Calculated properties

| crystal | symmetry | system | functional | volume [Å³ per atom] | measured |
|---|---|---|---|---|---|
| Y-Ni-Pt compound YNiPt | Imma | - | r²SCAN | 17 | - |
| B3AsP2 | Imm2 | - | r2SCAN+rVV10 | 12 | - |
| ZrSnS4 (zirconium tin sulfide) | P-3m1 | - | r2SCAN+rVV10 | 23 | - |
| BiInNbTe5 (bismuth indium niobium telluride) | P1 | - | r2SCAN+rVV10 | 33 | - |
| V7Tc7Ni3Al4B14 | Amm2 | without spin polarization | r²SCAN | 10 | - |
| Al2MoO6 (aluminum molybdenum oxide) | I41/amd | - | r²SCAN | 11 | - |
| LiCuVO4 | Imma | - | r²SCAN | 10 | volume = 10.26 Å³/atom (diffraction) |
| Hf7Si | P21/m | - | r²SCAN | 21 | - |
| GaAl(AsO4)2 | P21/m | - | HSE | 11 | - |
| Y3ScP4 | R-3m | - | r²SCAN | 22 | - |
| Na3CaW4N8 | R3m | - | r²SCAN | 11 | - |
| Bi2SiS5 | P-1 | - | r2SCAN+rVV10 | 27 | - |
| NbNiC (niobium nickel carbide) | Pmma | - | r²SCAN | 11 | - |
| Ni2Cr2Se5 (nickel chromium selenide) | I4/mmm | - | r2SCAN+rVV10 | 19 | - |
| ZrSeS | P21/m | - | r2SCAN+rVV10 | 24 | - |
| CuZnVO4 (copper zinc vanadium oxide) | I212121 | - | r2SCAN+U+rVV10 | 12 | - |
| Sc2Te2S | Ibca | - | r2SCAN+rVV10 | 27 | - |
| Y4B3 (yttrium boride) | Cmcm | - | r²SCAN | 20 | - |
| NiSn2O5 (nickel tin oxide) | P21/c | - | r2SCAN+U+rVV10 | 11 | - |
| NaLiS (sodium lithium sulfide) | P4/nmm | - | r2SCANh | 17 | - |
| Mn3As4 (manganese arsenide) | C2/m | - | r²SCAN | 18 | - |
| VSCl | F-43m | - | r2SCAN+rVV10 | 19 | - |
| Y2In3N5 (yttrium indium nitride) | P2/m | - | r²SCAN | 15 | - |
| Al2Nb6O11 (aluminum niobium oxide) | C2/m | without spin polarization | r2SCAN+U | 12 | - |